Simulation summary

defect chalcopyrite CdGa2S4 in I-4 (on the r2SCAN structure) was studied in G0W0@r²SCAN, where its calculated minimum vertical gap between the valence and conduction bands equals 3.71 eV. In the lab, it shows a smallest direct gap of 3.25 eV (thiogallate, 300 K, forbidden transition, optical).
Within r²SCAN, corrected for spin-orbit coupling, eta-AuSn4 in Ccce is found to have a formation energy of 0.02 eV atom⁻¹. In the lab, AuSn4 (phase not stated) shows a formation enthalpy of -9.25 kcal/mol (298.15 K).
orthorhombic CeTe3 in Cmcm was studied in rVV10, where its lattice parameter a equals 4.476 angstrom, its cell length b equals 26.145 angstrom and its c lattice constant equals 4.481 angstrom. When CeTe3 (Cmcm) is measured, b = 26.02 Å (single crystal, X-ray diffraction, on the paper's own axes).
Within B3LYP, wolframite TaInO4 is found to have a modulus of elasticity in shear (isotropic) of 75.0 GPa, an effective isotropic Young modulus Y of 198 GPa, a Poisson coefficient ν in the isotropic approximation of 0.319, a C11 of 263 GPa, a C12 of 145 GPa and a C13 of 148 GPa.
orthorhombic MnTbO3 in Pnma was studied in HSEsol (remark: 4f levels left out), where its calculated minimum vertical gap between the valence and conduction bands equals 2.98 eV. As measured, it has a smallest direct gap of 1.7 eV (single crystal, 295 K, ellipsometry).
Within vdW-DF2, Ni2Mo3O8 in P63mc is found to have a spin contribution to the Ni magnetic moment of 1.53 μB. Experiment gives Ni2Mo3O8 (P63mc) an ordered moment of 1.47 μB (hexagonal, polar honeycomb M2Mo3O8 type, single crystal, for Ni, 2 K, single-crystal neutron diffraction).
B1 PrAs was studied in r²SCAN, where its V/N equals 28.2 Å3/atom. In experiments on PrAs (Fm-3m), the volume is 26.96 Å³/atom (diffraction).
Within PBE, Na2O in Fm-3m is found to have a lattice parameter a of 5.596 angstrom. In the lab, it shows a = 5.55 Å (295 K).
monoclinic V2Ba2Te2O11 in P2_1/m was studied in revPBE+D3, where its formation energy equals -2.10 eV atom⁻¹.
Within optB88-vdW, orthorhombic CsOH in Cmc2_1 is found to have a formation energy of -1.45 eV atom⁻¹. In experiments on CsOH (II), the formation enthalpy is -407 kJ/mol.
LuMnO3 in P63cm was studied in r²SCAN, where its crystal cohesive energy equals 6.21 eV atom⁻¹.
Within optB88-vdW, Na3Sn2ClF6 in R-3c is found to have a lattice parameter a of 5.734 angstrom and a c lattice constant of 43.315 angstrom. When Na3Sn2ClF6 (R-3c) is measured, a = 5.741, c = 43.503 Å (296 K, X-ray diffraction).